Simulation summary

compound & space group & system & functional & remark & result & measured \\
\hline
ThCr2Si2-type Co$_2$LaP$_2$ & - & - & PBEsol & - & mean density of states in a window of roughly ±0.2 eV centred on E$_F$ 0.741 states/eV per atom; spin polarisation in the vicinity of the Fermi level 35.84 %; largest local magnetic moment (spin contribution) 0.391 μ_B; Drude plasma energy ħω_p averaged over directions 3.862 eV; in-plane Drude plasma frequency 3.850 eV; free-carrier plasma energy in the c direction 3.885 eV & ordered moment 0.4 μB (tetragonal, for Co) \\
NiBNP & P-6m2 & +2.4% biaxial strain in the (0001) plane, other dimensions held & rev-vdW-DF2 & - & mean density of states in a window of roughly ±0.2 eV centred on E$_F$ 0.569 states/eV per atom; E$_{strained}$ − E$_{unstrained}$ 26.40 meV/atom; ⟨σ$_∥$⟩ (tension positive) 12.22 GPa & - \\
trigonal GePbCSn & P3m1 & - & LDA & - & mean density of states in a window of roughly ±0.2 eV centred on E$_F$ 0.248 states/eV per atom & - \\
tetragonal Ni$_2$YB$_2$C & I4/mmm & at 6 GPa & r²SCAN & - & mean density of states in a window of roughly ±0.2 eV centred on E$_F$ 0.444 states/eV per atom & - \\
cubic Pd$_2$CoFe & Fm$\bar{3}$m & on the lattice of FeCoNi2 & PBE & - & mean density of states in a window of roughly ±0.2 eV centred on E$_F$ 1.411 states/eV per atom; average Fermi velocity 2.608 10⁵ m/s; spin polarisation in the vicinity of the Fermi level -54.09 %; largest local magnetic moment (spin contribution) 2.674 μ_B & - \\
TaMoN2 & P-6m2 & - & r²SCAN & - & mean density of states in a window of roughly ±0.2 eV centred on E$_F$ 0.466 states/eV per atom; average Fermi velocity 4.602 10⁵ m/s & - \\
hexagonal InTaScC & P$\bar{6}$m2 & - & r²SCAN & - & mean density of states in a window of roughly ±0.2 eV centred on E$_F$ 0.267 states/eV per atom & - \\
Sr2ZrNbO6 & P4/mmm & started as P4/mmm & PBEsol & - & mean density of states in a window of roughly ±0.2 eV centred on E$_F$ 0.212 states/eV per atom & - \\
fluorite-type CoSi$_2$ & Fm$\bar{3}$m & +0.5% biaxial strain in the (001) plane & PBEsol & - & mean density of states in a window of roughly ±0.2 eV centred on E$_F$ 0.342 states/eV per atom; average Fermi velocity 7.499 10⁵ m/s; E$_{strained}$ − E$_{unstrained}$ 0.440 meV/atom; ⟨σ$_∥$⟩ (tension positive) 1.170 GPa & - \\
FePtNi4 & P3m1 & -0.5% biaxial strain in the (0001) plane & PBEsol & - & mean density of states in a window of roughly ±0.2 eV centred on E$_F$ 1.386 states/eV per atom; spin polarisation in the vicinity of the Fermi level -72.69 %; largest local magnetic moment (spin contribution) 2.497 μ_B; E$_{strained}$ − E$_{unstrained}$ 0.730 meV/atom; ⟨σ$_∥$⟩ (tension positive) -2.323 GPa & - \\
SnZrSe$_4$ & - & two-dimensional (2D) nanosheet, -2.4% uniaxial strain in its plane, at right angles to a shortest lattice vector & PBEsol & - & mean density of states in a window of roughly ±0.2 eV centred on E$_F$ 0.214 states/eV per atom & - \\
trigonal MoSiC$_2$ & P3m1 & - & PBEsol & - & mean density of states in a window of roughly ±0.2 eV centred on E$_F$ 0.428 states/eV per atom & - \\
NbP & Fm-3m & - & r2SCAN+rVV10 & - & mean density of states in a window of roughly ±0.2 eV centred on E$_F$ 0.705 states/eV per atom; average Fermi velocity 7.193 10⁵ m/s & - \\
monoclinic Ga$_3$Pd$_7$ & C2/m & -3% biaxial strain in the (001) plane & PBEsol & doubtful: the average over energy may be far from the value at the Fermi level itself, and can even change the other way & mean density of states in a window of roughly ±0.2 eV centred on E$_F$ 0.284 states/eV per atom & - \\
monoclinic Sn$_4$Cu$_3$Au & C2/m & -2.25% biaxial strain in the (001) plane, other dimensions held & PBE & - & mean density of states in a window of roughly ±0.2 eV centred on E$_F$ 0.298 states/eV per atom; E$_{strained}$ − E$_{unstrained}$ 12.07 meV/atom; ⟨σ$_∥$⟩ (tension positive) -4.391 GPa & - \\
orthorhombic WVN$_2$ & Pmm2 & +0.8% biaxial strain in the (001) plane & PBE & - & mean density of states in a window of roughly ±0.2 eV centred on E$_F$ 0.500 states/eV per atom; E$_{strained}$ − E$_{unstrained}$ 2.856 meV/atom; ⟨σ$_∥$⟩ (tension positive) 6.405 GPa & - \\